Calculated properties

r²SCAN predicts that GdCoAl2 (Cmcm) has a volume of 17.8 Å³/atom. r²SCAN gives SrMoFe (Imma) a volume of 20.6 Å³/atom. r²SCAN gives tetragonal Sr3Sc2O7 (strontium scandium oxide) (I4/mmm, No. 139) a volume of 14.5 Å³/atom. r²SCAN predicts that tetragonal GeN2Zn (P-4m2, No. 115) has a volume of 11.3 Å³/atom. When GeN2Zn (Pna21) is measured, the volume is 11.40 Å³/atom (diffraction). r2SCAN+U predicts that orthorhombic ZrV2O6 (zirconium vanadium oxide) (Pca21, No. 29) has a volume of 10.3 Å³/atom. r2SCAN+rVV10 gives orthorhombic CdBiAs (cadmium bismuth arsenide) (I212121, No. 24) a volume of 28.5 Å³/atom. r²SCAN gives rhombohedral MoAl4C3 (molybdenum aluminum carbide) (R-3m, No. 166) a volume of 12.3 Å³/atom. HSE06 predicts that Mo2O3 (R-3c) has a volume of 10.2 Å³/atom. r2SCAN+rVV10 predicts that Au2RuSe3 (C2/m) has a volume of 22.4 Å³/atom. r2SCAN+rVV10 predicts that monoclinic La3As4 (lanthanum arsenide) (P2/c, No. 13) has a volume of 28.2 Å³/atom. r2SCAN+U predicts that Cs4MnW4Tc3O18F6 (P1) has a volume of 15.7 Å³/atom. r2SCAN+U gives monoclinic V2MoO5 (vanadium molybdenum oxide) (P2/c, No. 13) a volume of 10.9 Å³/atom. r2SCAN+rVV10 gives hexagonal ClErH2 (P6/mmm, No. 191) (spin-unpolarized) a volume of 15.9 Å³/atom. r²SCAN gives NiBe2 (P4/mmm) a volume of 8.4 Å³/atom. r²SCAN predicts that trigonal Al4FNb3O13 (P3, No. 143) has a volume of 10.2 Å³/atom. r2SCAN+rVV10 gives orthorhombic CaHgPoTe (Pmmm, No. 47) a volume of 31.3 Å³/atom. r²SCAN predicts that triclinic Ga2O7Si2 (P-1, No. 2) has a volume of 11.0 Å³/atom. r2SCAN+rVV10 predicts that monoclinic GeS4Ta (P21/m, No. 11) has a volume of 21.6 Å³/atom. r²SCAN predicts that triclinic Bi2MnFeO6 (bismuth manganese iron oxide) (P1, No. 1) has a volume of 12.4 Å³/atom. r²SCAN predicts that Mo3N4 (R-3m) has a volume of 9.7 Å³/atom. r2SCAN+U+rVV10 gives monoclinic CF7Ti (P21, No. 4) a volume of 11.9 Å³/atom. r2SCANh predicts that LiLuZnWO6 (P21) has a volume of 11.0 Å³/atom. r2SCAN+rVV10 gives monoclinic O7STi2 (C2/c, No. 15) a volume of 10.9 Å³/atom. r2SCAN+rVV10 gives monoclinic O6Sb2TiZn (P2/c, No. 13) a volume of 13.4 Å³/atom. r2SCAN+U predicts that Cr5O12 (R-3c) has a volume of 15.0 Å³/atom. PBEsol gives tetragonal IrOs2O6 (iridium osmium oxide) (P42/mnm, No. 136) a volume of 10.5 Å³/atom. r2SCAN+rVV10 predicts that SiSO4 (P1) has a volume of 13.5 Å³/atom. r²SCAN predicts that tetragonal MnTiNbN2 (manganese titanium niobium nitride) (P4/nmm, No. 129) has a volume of 10.8 Å³/atom. r²SCAN gives orthorhombic Nb3Fe10Ga7 intermetallic (Immm, No. 71) a volume of 13.3 Å³/atom. r2SCAN+rVV10 predicts that monoclinic GeS2 (Cc, No. 9) has a volume of 24.6 Å³/atom. In the lab, GeS2 (I-42d) shows a volume of 22.88 Å³/atom (diffraction). r2SCAN+rVV10 gives monoclinic AsScSe2V (C2/m, No. 12) a volume of 20.9 Å³/atom. r²SCAN gives tetragonal CrGe3 (chromium germanide) (P42/mnm, No. 136) a volume of 16.9 Å³/atom.